Calculated properties

At the rev-vdW-DF2 level, trigonal Ga<sub>2</sub>H<sub>8</sub>Mg (P-3m1) shows a calculated energy gap of 3.6 eV. According to rSCAN, Pt (Im-3m) (remark: doubtful: it includes the strain energy of another functional's geometry) has a structural energy difference ΔE relative to the fcc phase of 99.34 meV per atom. At the DFT-LDA level, tetragonal AgAu (P4/mmm) shows a density of states within about 0.2 eV of the Fermi energy of 0.279 states/eV per atom and an average v<sub>F</sub> of 12.26 10⁵ m/s. At the DFT (PBEsol) level, tiemannite (mercury(II) selenide) shows a Hill-averaged shear modulus G<sub>H</sub> of 14.29 GPa, an E<sub>Hill</sub> of 39.23 GPa, a single-crystal elastic constant C11 of 61.30 GPa, a single-crystal elastic constant C12 of 46.56 GPa, a single-crystal elastic constant C44 of 22.21 GPa and a ν (Hill average) of 0.373. Measurements on HgSe (F-43m) find a shear modulus of 14.8 GPa (isotropic average of measured elastic constants), a C11 of 69 GPa (0 K, 10 MHz ultrasonic pulse-echo), a C12 of 46.4 GPa (ultrasonic), a C44 of 22.7 GPa (zinc blende, 292 K, ultrasound) and a Poisson's ratio of 0.361 (isotropic average of measured elastic constants). According to PBE+D4, rock-salt magnesium selenide (Fm-3m) has a calculated direct gap E<sub>g</sub>,dir of 2.406 eV. In experiments on MgSe (zinc blende, F-43m), the band gap is 4.05 eV (300 K). At the DFT-LDA level, rhombohedral magnesium silicon nitride (MgSiN<sub>2</sub>) (R3m) (at the lattice parameters of MgGeN<sub>2</sub>) shows an incompressibility of 107 GPa. Measurements on unstrained MgSiN2 (Pna21) find a bulk modulus of 184 GPa (powder). According to DFT-LDA, tetragonal BiOBr (P4/nmm) has a calculated energy gap of 2.0 eV. In experiments on BiOBr (P4/nmm), the band gap is 2.87 eV. According to Stillinger-Weber (force field), a sheet of MoS2 (+0.5% uniaxial strain along a shortest lattice vector) has a strain energy per atom of 0.215 meV per atom and a σ<sub>2D</sub> (uniaxial, tensile positive) of 0.492 N/m. At the DFT (PBEsol) level, tetragonal Cu<sub>3</sub>MgPdV<sub>3</sub> (P4mm) ((001) in-plane biaxial strain of -1.2%) shows a lattice parameter along the a axis of 3.721 Å, a lattice parameter c of 7.588 Å, a mass per unit volume of 7.496 g cm⁻³, an average distance from each atom to its closest neighbor of 2.574 Å, a minimum first-shell distance around Mg of 2.575 Å and a first-shell Mg bond distance (max.) of 2.800 Å. At the PBE+D3(BJ) level, h-MgO (P63/mmc) shows an average volume per atom of 11 Å³ per atom. Experiment gives MgO (Fm-3m) a volume of 9.35 Å³/atom (300 K, diffraction). At the DFT (PBEsol) level, tetragonal GeSiSn<sub>2</sub> (P-4m2) (pressurized to 6 GPa) shows a lowest optical phonon frequency at Γ (imaginary shown as negative) of 35.77 1/cm. According to r2SCAN meta-GGA, monoclinic MgSSe<sub>3</sub>Zn<sub>3</sub> (Pm) has a calculated energy gap of 2.2 eV.